DFT results

crystal  space group  case  theory  remark  result  measured
PbSb2O6-type CaSb2O6  P-31m  +0.8% biaxial strain parallel to (10-10)  CHGNet 0.3.0 (machine-learned potential)  -  V/N 14.0 Å³ per atom  unstrained CaSb2O6 (P-31m): volume = 13.27 Å³/atom (294 K, diffraction)
TiPd2Cd  P4/mmm  -  PBEsol  -  V/N 16.1 Å³ per atom  -
Rb2Sn2Cl3I3  Pmmm  -  rev-vdW-DF2  -  E_f -1.33 eV atom⁻¹  -
4H-SiC  P63mc  started as P63mc (form 2)  PBEsol  -  calculated direct gap Eg,dir 3.235 eV  SiC (cubic, F-43m): smallest direct gap = 6.0 eV (300 K)
LuTaO4  Cmmm  -  PBE  doubtful: it includes the strain energy of another functional's geometry  E_f -3.10 eV atom⁻¹  -
TiMoCN  R3m  -  MACE-MPA-0 (machine-learned potential)  without LO-TO splitting  ω_max(Γ) 543 1/cm  -
Hf2ZrNb2N5  R-3m  +2% biaxial strain in (0001), no Poisson relaxation  PBE  -  average nearest-neighbor distance 2.270 angstrom; d_min(N–first shell) 2.257 angstrom; longest N–neighbour distance in the first coordination sphere 2.348 angstrom  -
La2FeAlO6  R-3  -4.5% uniaxial strain along [0001], other dimensions held  SevenNet-0 (machine-learned potential)  -  total energy per atom referenced to zero strain 21.57 meV/atom; uniaxial stress (+ tensile, − compressive) -13.32 GPa  -
GaBNP  P3m1  at 10 gigapascals  WC  -  calculated direct gap Eg,dir 0.671 eV  -
ThFe2H2  P6/mmm  -  PBEsol  -  bulk modulus B 144 GPa  -
Sc3Ga2N5  I4/mmm  -  PBEsol  -  E_f -1.26 eV atom⁻¹  -
cadmoselite (CdSe)  -  at 2 gigapascals  PBEsol  -  calculated direct gap Eg,dir 0.609 eV  CdSe (P63mc) at ambient pressure: band gap = 1.7 eV (300 K)
W3Mo  P2/m  -  TPSS  -  electronic DOS in a window of about ±0.2 eV centered on the Fermi energy 0.479 states/eV per atom  -
Mg4Zn3O7  Imm2  +3% biaxial strain parallel to (010)  PBE  doubtful  hole effective mass (harmonic mean over directions) 2.442 m0  -
In  P6_3/mmc  -  WC  -  wavenumber of the lowest-lying optical phonon at the Brillouin zone centre (negative if imaginary) 14.74 1/cm  -
Ba3ZrTi2O9  P4mm  -  HSE06  -  calculated electronic band gap 3.23 eV  -
CdZnSn2O6  R3  -  PBE  doubtful  calculated direct gap Eg,dir 1.172 eV  -
Bi2FeAlO6  R3  +3% biaxial strain parallel to (0001)  r²SCAN  not the ground state  unit-cell parameter a 5.647 angstrom; lattice parameter c 13.48 angstrom; crystal density 7.987 g/cm^3; average nearest-neighbor distance 2.002 angstrom; d_min(Al–first shell) 1.902 angstrom; longest Al–neighbour distance in the first coordination sphere 2.020 angstrom  -
FeSi-type PtAl  -  at 6 gigapascals  r²SCAN  -  unit-cell parameter a 4.833 angstrom; crystal density 13.06 g/cm^3; average nearest-neighbor distance 2.582 angstrom; d_min(Pt–first shell) 2.582 angstrom; longest Pt–neighbour distance in the first coordination sphere 2.599 angstrom; relative volume change -2.702 %  PtAl (FeSi type, P213) at ambient pressure: a = 4.866 Å; PtAl (P213) at ambient pressure: density = 12.8 g/cm³ (X-ray)
NaYAsBr  R3m  +2% biaxial strain parallel to (0001)  PET-OMAD-S (machine-learned potential)  without LO-TO splitting  ω_max(Γ) 194 1/cm  -
WNbC2  R-3m  -  r²SCAN  doubtful: it includes the strain energy of another functional's geometry  E_f -0.25 eV atom⁻¹  -
rock-salt PbSe  -  +0.5% biaxial strain parallel to (111)  MACE-MPA-0 (machine-learned potential)  -  V/N 30.4 Å³ per atom  unstrained PbSe (Fm-3m): volume = 28.71 Å³/atom (diffraction)
SrCa3Zn2N4  Amm2  +1.5% biaxial strain parallel to (001)  r²SCAN  -  hole effective mass (harmonic mean over directions) 0.813 m0; total energy per atom referenced to zero strain 3.511 meV/atom; average in-plane stress (tensile positive) 2.269 GPa  -
Cs2KNi2F9  P6_3/mmc  -  PBE+U  -  total magnetic moment per atom 0.43 μB per atom  -
ZrTiO4  Cmmm  +3.6% biaxial strain in the (001) plane  PBEsol  -  calculated direct gap Eg,dir 2.328 eV  unstrained ZrTiO4 (alloy, Pbcn): band gap = 3.65 eV (diffuse reflectance at room temperature)
Ti2Mo2CN  I-4m2  -1.2% biaxial strain parallel to (100)  PET-OMAD-S (machine-learned potential)  -  total energy per atom referenced to zero strain 4.139 meV/atom; average in-plane stress (tensile positive) -4.528 GPa  -
HfZr2S5Se  P3m1  -  PBE+D3(BJ)  -  hole effective mass (harmonic mean over directions) 0.303 m0; Voigt–Reuss–Hill shear modulus 27.82 GPa; aggregate Young's modulus Y (VRH) 67.51 GPa; elastic tensor component C11 136.5 GPa; elastic tensor component C12 26.58 GPa  -
InY2AlN4  P3m1  +0.5% biaxial strain parallel to (0001)  PBEsol  -  (0001) out-of-plane strain -0.685 %  -
TiSiC2  P3m1  +2% biaxial strain in (0001), no Poisson relaxation  PW91  -  calculated direct gap Eg,dir 1.205 eV  -
ZrTiSi4  F222  -  SCAN  -  electronic DOS in a window of about ±0.2 eV centered on the Fermi energy 0.329 states/eV per atom  -
Ba3Cu2As4  C2/m  -  PET-OMat-S (machine-learned potential)  -  wavenumber of the lowest-lying optical phonon at the Brillouin zone centre (negative if imaginary) 61.89 1/cm  -
TiMo2N3  P-6m2  -  PET-OMat-S (machine-learned potential)  -  V/N 10.0 Å³ per atom  -